DFT results

1. HgBr3 (C2): DD-r2SCANH calculated minimum direct band gap 3.982 eV
2. Ba2CuO2F (R-3m), +2% biaxial strain in the (0001) plane, other dimensions held: RS-DDH calculated minimum direct band gap 4.843 eV
3. AlLiRb2F6 (P-3m1), (11-20) biaxial strain, ε∥ = -3%, ε⊥ = 0: PBEsol calculated minimum direct band gap 7.396 eV
4. ordered Zn0.25Hg0.75Se (I-42m), lattice fixed to that of CdHg3Se4: HSE06 calculated minimum direct band gap 0.219 eV
5. CF5NS2 (P-1), external pressure of 3 GPa: PBE0 calculated minimum direct band gap 5.135 eV
6. 2H delafossite AlAuO2: rSCAN calculated minimum direct band gap 2.263 eV
7. Ag2MgGeS4 (I-4): DD-RSH-CAM calculated minimum direct band gap 2.882 eV
8. B3PAsSb (Cm), uniaxial [100] strain of +1.6%, laterally clamped: HSE06 calculated minimum direct band gap 1.639 eV
9. Mg3CdTe4 (P-4m2): SG4 calculated minimum direct band gap 1.846 eV [observed: Mg3CdTe4 (alloy, F-43m): band gap = 2.8 eV (film)]
10. Mo3S3Se2Te (P3m1), ε_[1-100] = +1.6%, uniaxial: GFN1-xTB (tight binding) (remark: doubtful: it relaxed to a cell whose proportions differ from the given one's by over 8%) calculated minimum direct band gap 0.282 eV
11. BaSe3 (P-421m): PBE0 calculated minimum direct band gap 2.600 eV [observed: smallest direct gap = 1.7 eV (powder, optical absorption edge)]
12. ordered HgMnS1.5Te0.5 (Pm): r²SCAN (remark: doubtful: the gap is so narrow that the bands may be crossed or inverted) calculated minimum direct band gap 0.222 eV
13. SnSi5 (I-4m2), on the lattice of GeSi5: r²SCAN calculated minimum direct band gap 0.286 eV
14. ZnTe (P6422), -0.8% uniaxial strain along [1-100]: GW (G0W0 from r2SCAN) calculated minimum direct band gap 1.475 eV [observed: unstrained ZnTe (zinc blende, F-43m): band gap = 2.25 eV]
15. ordered Sn0.5Si0.5O2 (I-4), external pressure of 7.5 GPa: HSE06 calculated minimum direct band gap 5.370 eV
16. CaSiTeO6 (P-6c2): HSE06 calculated minimum direct band gap 5.644 eV